Formula, Space group, Case, Method, Remark, Result, expt.
orthorhombic RuCo3PdSi10, Imm2, -, DFT (LDA), -, N(E) within ~0.4 eV of E_F 0.384 states/eV per atom, -
full-Heusler MnPd2Ge, -, -, PET-OMat-S (machine-learned potential), -, heat of formation -0.34 eV/atom, -
WO2, Pa-3, on the lattice of SnO2, PET-OMAD-S (machine-learned potential), -, Hill shear modulus 25.10 GPa; polycrystalline Young's modulus (Hill) 72.43 GPa; c11 279.8 GPa; c12 175.7 GPa; c44 14.67 GPa; Poisson's ratio ν_H in the Hill approximation 0.443, -
orthorhombic ZnB4Sn, Pmmm, external pressure of 4 GPa, optB88-vdW, -, atomic volume 10.6 Å³ per atom, -
tetragonal CoPd2Ni, P4/mmm, ε_biax = +3% in the (110) plane, DFT (PBE), -, strain perpendicular to the (110) plane -2.066 %, -
rhombohedral Ag3Cu3Al2, R-3m, -, DFT (LDA), -, calculated E_g 0.00 eV, -
orthorhombic Mo10Ge3Si3, Fmm2, [100] axis strained uniaxially by -2.4%, PET-OMat-S (machine-learned potential), -, E_strained − E_unstrained 9.283 meV atom⁻¹; uniaxial stress (tension positive) -7.845 GPa, -
trigonal SnZn3O4, P3m1, -, MACE-MPA-0 (machine-learned potential), -, c11 139.1 GPa; c12 74.85 GPa; c13 50.02 GPa; c33 152.3 GPa; c44 -27.11 GPa, -
SnGeO2, -, "nanosheet, uniaxial Δa/a_0 = +2.4% at fixed transverse dimensions, with a the shortest lattice vector", WC, -, E_vac − E_VBM 5.35 eV, -
rhombohedral La3AlO6, R32, -, SevenNet-l3i5 (machine-learned potential), without LO-TO splitting, highest-frequency Γ mode without LO–TO splitting 583 1/cm, -
rhombohedral Al2PAs, R3m, ε_biax = -1% in the (0001) plane, DFT (PBE), -, strain perpendicular to the (0001) plane 0.495 %, -
orthorhombic HfMnP, Pnma, -, DFT (PBE), -, lattice constant a 6.376 Å; unit-cell edge length b 3.599 Å; lattice parameter c 7.451 Å, "a = 6.38, b = 3.61 Å (single crystal, single-crystal X-ray analysis, on the paper's own axes)"
trigonal ZrSnS3Se, P3m1, external pressure of 4.5 GPa, PBE0, -, calculated E_g 1.55 eV, -
trigonal selenium, P3121, ε_biax = +2.4% in the (0001) plane, PBE+D3(BJ), -, E_strained − E_unstrained 1.516 meV atom⁻¹; mean biaxial stress (tension positive) 0.674 GPa, -
cubic barium tin oxide, Pm-3m, initialized in the P4mm phase, rigid-ion Morse (force field), -, Hill shear modulus 92.23 GPa; polycrystalline Young's modulus (Hill) 230.7 GPa; c11 267.3 GPa; c12 97.52 GPa; c44 97.49 GPa; structural energy difference relative to the Pm-3m form 0.00 meV atom⁻¹, "shear modulus 99.9 GPa (ceramic, 298 K, 95% dense), Young's modulus 244 GPa (cubic, ceramic)"
Sr3Zr3In2C2, P-4m2, -, PET-OMat-S (machine-learned potential), -, atomic volume 24.1 Å³ per atom, -
hexagonal PtAu, P-6m2, ε_biax = +1.5% in the (0001) plane, PET-OMAD-S (machine-learned potential), -, E_strained − E_unstrained 6.750 meV atom⁻¹; mean biaxial stress (tension positive) 4.395 GPa, -
hexagonal PdNi, P-6m2, ε_biax = +0.75% in the (10-10) plane, DFT (LDA), -, magnetic moment 0.51 μB/atom, -
B1 strontium telluride, -, -, PET-MAD-S 1.6 (machine-learned potential), -, atomic volume 37.4 Å³ per atom, -
TaNbO4, Cmmm, -, r2SCAN+rVV10, doubtful: it includes the strain energy of another functional's geometry, heat of formation -2.80 eV/atom, -
cubic rubidium germanium iodide, Pm-3m, fixed CsGeI3 cell, DFT (PBEsol), doubtful: the gap is so narrow that the bands may be inverted, hole eff. mass (directional harmonic avg.) 0.028 m_e, -
orthorhombic manganic phosphate, Cmcm, ε_biax = -2% in the (001) plane, SevenNet-0 (machine-learned potential), -, E_strained − E_unstrained 5.220 meV atom⁻¹; mean biaxial stress (tension positive) -3.786 GPa, -
InAlO3, P63/mmc, -, DFT (PBE), -, lowest optical phonon frequency at Γ (imaginary shown as negative) 90.58 1/cm; average electronic part of the relative permittivity 3.970; long-wavelength refractive index n_∞ averaged over polarisation directions 1.992, -
CuAu-ordered InGaSb2, -, [100] axis strained uniaxially by +1.2%, DFT (PBEsol), -, E_strained − E_unstrained 0.745 meV atom⁻¹; uniaxial stress (tension positive) 0.708 GPa, -
C54-titanium disilicide, -, ε_biax = +0.5% in the (001) plane, SevenNet-l3i5 (machine-learned potential), -, atomic volume 14.3 Å³ per atom, unstrained TiSi2 (Fddd): volume 14.14 Å³/atom (diffraction)
Ge2SeTe, -, "nanosheet, -1% in-plane uniaxial strain perpendicular to the shortest lattice vector", rev-vdW-DF2, -, hole eff. mass (directional harmonic avg.) 0.119 m_e; E_strained − E_unstrained 0.271 meV atom⁻¹; uniaxial stress (tension positive) -0.505 N/m, -
tetragonal niobium arsenide, I41md, "under uniaxial strain of +3.6% in the [001] direction, other dimensions fixed", DFT (PBEsol), "doubtful: the k-mesh, or the interpolation on it, may be too coarse", lowest optical phonon frequency at Γ (imaginary shown as negative) 142.1 1/cm, -
pyrite-type ruthenium disulphide, Pa-3, -, HSEsol, -, calculated E_g 1.50 eV, band gap 1.38 eV
tetragonal K2CdF2Cl2, I4/mmm, -, DFT (PBEsol), -, mass density 2.789 g cm⁻³; mean nearest-neighbour distance 2.359 Å; lattice constant a 5.242 Å; lattice parameter c 12.98 Å; mean Cd-site bond distance (CN = 2) 2.143 Å, -
tungsten telluride, -, "nanosheet, biaxially strained in plane by +3%", DFT (r2SCAN), -, calculated lowest direct band-gap energy E_dir 0.855 eV, -
WMo3SSe7, -, nanosheet, HSE06@PBE, doubtful, E_vac − E_VBM 5.58 eV, -
CsNiBO3, P212121, -, PBE+U, -, atomic volume 15.3 Å³ per atom, -